Simulation summary

Li4SrAs2 (lithium strontium arsenide) (R-3m) / PBEsol / Debye temperature ΘD from the average sound velocity 391.6 K
SiGe (P3m1), at 4.5 GPa / LDA (remark: without LO-TO splitting) / highest phonon wavenumber at q = 0 (without LO–TO splitting) 436 cm^-1 [measured: Si0.5Ge0.5 (diamond-type random alloy, Fd-3m): highest zone-centre phonon = 490 cm⁻¹ (film, 300 K, Raman scattering)]
TaNb2Ti2N5 (tantalum niobium titanium nitride) (P3m1) / optB88-vdW / E_form -1.48 eV atom⁻¹
BaBe2As2 (I4/mmm), on the lattice of BaBe2P2 / HSE12 / calculated direct gap Eg,dir 0.773 eV
Sr4Al6O12Te (I-43m) / r2SCAN / E_form -3.23 eV atom⁻¹
Ti2TaSn (Cmcm) / PBEsol / Debye temperature ΘD from the average sound velocity 335.4 K
CuAu2BiIn intermetallic (P3m1) / r2SCAN (remark: without LO-TO splitting) / highest phonon wavenumber at q = 0 (without LO–TO splitting) 148 cm^-1
Au2HfCl2Br4 (C2/m) / PBEsol / lowest Γ-point phonon frequency excluding acoustic modes (imaginary reported as negative) -29.78 cm^-1 / average high-frequency dielectric constant 4.124 / zero-frequency electronic refractive index (directional average) 2.031
AlN (P42/mnm), +3% uniaxial strain along [110], other dimensions held / r2SCAN / average distance from each atom to its closest neighbor 1.878 Å / shortest N–neighbor distance in the first coordination shell 1.870 Å / maximum distance from N to its first-shell neighbors 1.932 Å
CdHg3Se3Te (R3m) / Stillinger-Weber (force field) / bulk modulus K 49 GPa
PdPt5Ag2 intermetallic (Immm), uniaxially strained by +1.6% along [001] / HSE06 / mean atomic volume 15.6 A^3/atom
MgCdZn2O4 (magnesium cadmium zinc oxide) (P-42m) / HSE06 / calculated direct gap Eg,dir 2.416 eV
Mg2Cd2ZnSe5 (magnesium cadmium zinc selenide) (I-4m2) / TPSSh / calculated bandgap 2.16 eV
CoCu5 intermetallic (Cmmm) / PBEsol / magnetic moment 0.20 μB/atom
Rb2Li2SiO4 (C2/m) / r2SCAN (remark: without LO-TO splitting) / highest phonon wavenumber at q = 0 (without LO–TO splitting) 785 cm^-1
HfZrNiSi3 (hafnium zirconium nickel silicide) (Amm2), in the unit cell of HfTiNiSi3 / HSE06 / lowest Γ-point phonon frequency excluding acoustic modes (imaginary reported as negative) 120.4 cm^-1
FrCs3I4 (francium cesium iodide) (Cmmm) / TASK (remark: doubtful) / average electron effective mass 0.45 mₑ
TlSnBr3 (thallium tin bromide) (R-3) / LDA (remark: doubtful: it relaxed to a cell whose proportions differ from the given one's by over 8%) / calculated bandgap 2.46 eV
Cu2O (Pn-3m), +3% biaxial strain in the (111) plane, other dimensions held / PBEsol (remark: doubtful: two programs disagree under PBEsol) / energy relative to the unstrained structure 16.69 meV/atom
ZrMg2Ga intermetallic (I4/mmm) / WC / DOS near EF (about ±0.2 eV) 0.982 states/eV per atom / ⟨vF⟩ 3.243 10⁵ m/s
RbMgBi intermetallic (P4/nmm), ε_biax = -1.5% in the (110) plane / B1WC / calculated bandgap 1.18 eV
H2HgF4 (C2/m) / r2SCAN / average electron effective mass 0.64 mₑ
Rh4Ni intermetallic (C2/m) / r2SCAN / calculated bandgap 0.00 eV
NiAs-type IrSn, ε_biax = +1% in the (11-20) plane / r2SCAN / mean atomic volume 19.5 A^3/atom [measured: unstrained IrSn (P63/mmc): volume = 19.05 Å³/atom (diffraction)]